1. Al2GeO7Si [Cm, no. 8], Si-site Sb, 1/4 substitution: GGA-PBEsol net spin moment of the cell 1 μB, largest spin moment on one atom 0.162 μB
2. Ge4Si [C2/m, no. 12], Ge-site Ga (site 4 of 4), 1/24 substitution: PW91 computed gap between filled and empty levels 0.000 eV
3. 6H-CdI2 [P-3m1], sheet, 4 layers: r2SCAN+D3(BJ) ionization potential 6.57 eV
4. Ag2AlGaTe4 [I-4]: MS2 electron effective mass 0.09 m_e
5. Pb7S6Se [C2/m, no. 12]: r²SCAN volume 27.0 Å³/atom
6. PbSeSnTe [R3m, no. 160], Te-site Sb, with 14.3% antimony: PW91 computed gap between filled and empty levels 0.000 eV
7. CaCu5-type LaNi5 [P6/mmm], Mn substituting for Ni (8-fold site), 1 in 30: GGA-PBEsol lattice constant a 4.929 Å, lattice constant c 3.927 Å, mean distance from the doped site to its 8 nearest neighbours 2.434 Å, change in volume per atom 0.536 %
8. cubic MnZrF6 [Fm-3m], neutral H interstitial, 32-atom cell, from the pure elements: optB88-vdW (remark: doubtful: it includes the strain energy of another functional's geometry) formation energy 2.00 eV
9. AsGaIn5P2Sb3 [Pm, no. 6]: HSE (remark: doubtful: it includes the strain energy of another functional's geometry) energy of mixing from In5GaAs3Sb3 and In5GaP3Sb3 in the Pm structure 4.594 meV/atom
10. GeSi2N4 [Pm]: r2SCAN0 computed band gap 6.09 eV
11. Ga2SeTe [R3m, no. 160], atomically thin sheet, layer count 4: DFT-LDA computed band gap 0.29 eV [lab value: GaTe0.5Se0.5 (alloy, monoclinic, C2/m): band gap 1.8 eV (nanostructure, photoluminescence)]
12. hafnium titanate (HfTiO4) [I41md, no. 109], (1 1 0)-oriented surface, 7.1 Å thick layer: HSEsol computed smallest direct gap 4.237 eV
13. HfZr [R-3m], (10-10) surface, 4.6 Å film: GGA-PBE surface energy 1.64 J/m2
14. fergusonite yttrium niobate [C2/c, no. 15]: r²SCAN computed widest gap near the Fermi level 4.113 eV, computed gap between filled and empty levels 4.113 eV [lab value: optical gap 4.3 eV (luminescence excitation spectrum)]
15. BaO6SrTiZr [Pmmm, no. 47]: rigid-ion Morse (force field) volume 13.5 Å³/atom
16. Al6As6GaP [P1, no. 1], neutral Al monovacancy (site 2 of 6), periodic cell with 28 atoms: GGA-PBEsol mean outward shift of the defect site's first shell of neighbours -0.210 Å, largest shift of a host atom 0.335 Å